Simulation summary

At the r²SCAN level, GaIn2BNP3 in P1 (ε_biax = +2% in the (010) plane, all other strains zero) shows an average electron effective mass of 0.12 m₀.

At the PBEsol+DMFT level, Mo2VReTe8 in Imm2 (+1% biaxial strain in the (010) plane) shows a long-time d-shell moment in the paramagnet (maximum over sites) of 0.098 Bohr magnetons and a max. instantaneous d moment of 1.926 Bohr magnetons.

According to GGA-PBEsol, Ag2MnSO6 in R3 has a heat of formation of -0.93 eV atom⁻¹.

At the r²SCAN+D3(BJ) level, C5FeO5 in C2/c (at 3 gigapascals) (remark: without LO-TO splitting) shows an ω_max(Γ) of 2176 cm⁻¹. In experiments on C5FeO5 (C2/c) at ambient pressure, the highest zone-centre phonon is 2116 cm⁻¹ (120 K, Raman spectroscopy).